First-principles data

PET-OMAD-S (machine-learned potential) predicts that CuAlSiTe4 [I-4, tetragonal] has a volume of 29 Å³/atom.
HSE12s predicts that the Nb-Pd-Al compound NbPd2Al [P4/mmm, tetragonal] has an electronic density of states near the Fermi level (within about 0.2 eV) of 0.450 states/eV per atom and a mean Fermi velocity ⟨v_F⟩ of 7.022 10⁵ m/s.
DFT (PBEsol) gives B2 CuZr a density ρ of 7.650 g/cm³, a ⟨d_NN⟩ of 2.794 Å, a cell length a of 3.227 Å and a shortest Cu–X distance (X any atom) of 2.794 Å. When CuZr (Pm-3m) is measured, a = 3.262 Å (experimental value quoted from Pearson's handbook). When CuZr (amorphous) is measured, the density is 7.3 g/cm³.
DFT (PBEsol) predicts that MoCo5Al2 [R-3m] (remark: doubtful) has a calculated VBM–CBM gap of 0.0 eV.
MACE-MPA-0 (machine-learned potential) gives Li2KAsI6 [R-3, rhombohedral] a volume of 40 Å³/atom.
DFT (PBEsol) gives Sr3Cr2S8 [R-3m] a volume of 23 Å³/atom.
PET-OMat-S (machine-learned potential) gives the Fe-Cd compound Fe8Cd [I4/mmm, tetragonal] a Voigt–Reuss–Hill shear modulus of 57.54 GPa, a Hill Young's modulus E_H of 149.8 GPa, an elastic constant C11 of 165.8 GPa, an elastic constant C12 of 113.0 GPa, an elastic constant C13 of 101.4 GPa and an elastic constant C33 of 172.8 GPa.
DFT (PBEsol) predicts that strontium zirconium tantalum oxide (Sr2ZrTaO6) [Fm-3m, cubic] (uniaxial strain ε = -0.5% along [110]) has an electronic density of states near the Fermi level (within about 0.2 eV) of 0.190 states/eV per atom, a ΔE vs. the undeformed cell of 0.186 meV/atom and an applied uniaxial stress (σ > 0 for tension) of -0.878 GPa.